Computed values

Within DD-r2SCANH with spin-orbit coupling, Hg3Ga2S6 (P21) is found to have a calculated band gap E$_g$ of 2.25 eV.

Within HSE, Tl$_3$Y$_5$O$_{12}$ (R-3) is found to have a calculated band gap E$_g$ of 2.79 eV.

Within r2SCAN+U, TlV$_{15}$F$_{48}$ (P-1) is found to have a calculated band gap E$_g$ of 1.24 eV.

Al$_3$Si$_{33}$BC$_{36}$ (Cm) was studied in r²SCAN, where its calculated band gap E$_g$ equals 2.39 eV.

Within r²SCAN, MoReO6 (Fm-3m) is found to have a calculated band gap E$_g$ of 0.00 eV.

CsK3Mg4F12 (Cmcm) was studied in HSE, where its calculated band gap E$_g$ equals 8.48 eV.

Ga27AsN26 (F-43m) was studied in r²SCAN, where its calculated band gap E$_g$ equals 1.43 eV.

Within r2SCAN0, Cs$_{15}$Ca$_{16}$AuI$_{16}$Br$_{32}$ (Cm) is found to have a calculated band gap E$_g$ of 5.65 eV.

Within r²SCAN, ordered Cd$_{0.2}$Zn$_{0.8}$Se (I-4) is found to have a calculated band gap E$_g$ of 1.65 eV. In the lab, Cd0.2Zn0.8Se (alloy, zincblende, F-43m) shows a band gap of 2.37 eV (film, 300 K, spectroscopic ellipsometry).

Zr$_3$Pt$_3$Sb$_4$ (I-43d) was studied in r²SCAN, where its calculated band gap E$_g$ equals 0.93 eV.

VSbO$_5$ (C2/c) was studied in HSE, where its calculated band gap E$_g$ equals 3.50 eV.

Within HSE, RbSr3Cu11CoO16 (Cm) is found to have a calculated band gap E$_g$ of 2.01 eV.